Within DFT (PBEsol), NbP [P-6m2, No. 187] (under biaxial strain of -0.75% in the (10-10) plane) is found to have a lowest Γ-point phonon frequency excluding acoustic modes (imaginary reported as negative) of 354.5 cm^-1.
NbO8Ti2V [Cm, No. 8] was studied in DFT (PBEsol), where its a-axis length equals 12.33 Å, its length of lattice vector b equals 3.779 Å, its cell parameter along the c axis equals 6.563 Å, its theoretical density equals 4.175 g cm⁻³, its avg. NN distance rNN equals 1.862 Å and its angle between the a and c axes of the conventional cell equals 107.1 degrees.
Within r2SCAN meta-GGA, PbTe2Zn [R-3m, No. 166] is found to have an a-axis length of 4.296 Å, a cell parameter along the c axis of 21.61 Å, a theoretical density of 7.611 g cm⁻³ and an avg. NN distance rNN of 2.994 Å.
Within r2SCAN meta-GGA, a sheet of BiTeI (+2% biaxial strain in its plane) is found to have a lowest Γ-point phonon frequency excluding acoustic modes (imaginary reported as negative) of 57.51 cm^-1.
Within DFT-LDA, AlInO3 [R3m, No. 160] is found to have an elastic constant C33 of 348.3 GPa, an elastic constant C44 of 109.8 GPa, a VRH Poisson's ratio of 0.304, a longitudinal sound velocity vl (polycrystalline) of 7.471 km/s, a polycrystalline shear wave velocity of 3.966 km/s and a Debye characteristic temperature from elastic data of 599.3 K.
Within r2SCAN meta-GGA, Ca2CuF10V [P-1, No. 2] is found to have a total magnetic moment per atom of 0.0 μ_B/atom.
NbSi4Ti [Amm2, No. 38] (under biaxial strain of -3% in the (001) plane) was studied in MACE-MPA-0 (machine-learned potential), where its average volume per atom equals 14 Å3/atom.
Within DFT (PBEsol), matlockite-type BaFI (under uniaxial strain of -1.5% in the [110] direction) (remark: doubtful: it relaxed to a cell whose proportions differ from the given one's by over 8%) is found to have an average volume per atom of 28 Å3/atom. Experimentally, unstrained BaFI (P4/nmm) has a volume of 28.74 Å³/atom (diffraction).